| Crystal | Symmetry | expt. | Theory | Volume [Å³/atom] |
|---|---|---|---|---|
| Ag4AuBi | C2 | - | PBE | 20.0 |
| LaAl4 | I4/mmm | - | PET-MAD-S 1.6 (machine-learned potential) | 21.0 |
| orthorhombic InS | Pnnm | volume = 23.29 Å³/atom (diffraction) | PBEsol | 23.1 |
| cubic gallium(III) phosphide | - | volume = 20.24 Å³/atom (diffraction) | LDA | 19.7 |
| PbZrS2F2 | P4mm | - | MACE-MPA-0+D3(BJ) (machine-learned potential) | 16.8 |
| Ti2TaPd3Si3 | Amm2 | - | r2SCAN | 14.9 |
| ZrTi2V2N5 | Immm | - | PET-OMat-S (machine-learned potential) | 9.9 |
| vanadium metal (V) | Im-3m | volume = 13.86 Å³/atom (diffraction) | MEAM (force field) | 13.9 |
| Sr2HgBi2 | Ibam | - | PBE+D3 | 36.2 |
| CdCu2SiSe4 | Pmn21 | - | MACE-MPA-0 (machine-learned potential) | 23.2 |
| γ-cuprous bromide | - | volume = 23.09 Å³/atom (diffraction) | PBE | 23.4 |
| TaNb | Cmmm | - | PBEsol | 17.6 |
| InAlO3 | Cm | - | LDA | 10.8 |
| YAl4N5 | C2/m | - | PBEsol | 9.7 |
| ScInN2 | P4/mmm | - | MACE-MPA-0 (machine-learned potential) | 12.3 |
| 2H-WTe2 | P63/mmc | - | PBE+rVV10L | 25.5 |
| RuPt | P-6m2 | - | r2SCAN | 14.5 |
| Zr2BC | R-3m | - | AM05 | 13.5 |
| MgCdO2 | P4/mmm | - | MACE-MPA-0 (machine-learned potential) | 12.0 |
| NbMoS4 | C2/m | - | PBE+D3(BJ) | 17.9 |
| titania (TiO2) | P6_222 | TiO2 (P42/mnm): volume = 10.41 Å³/atom (diffraction) | PBEsol | 19.7 |
| hafnium titanate (HfTiO4) | I-4m2 | - | PBE | 13.0 |
| Li3TlTeSe2 | P4/mmm | - | PBEsol | 25.9 |
| InAlPSb | P3m1 | - | PBE | 28.0 |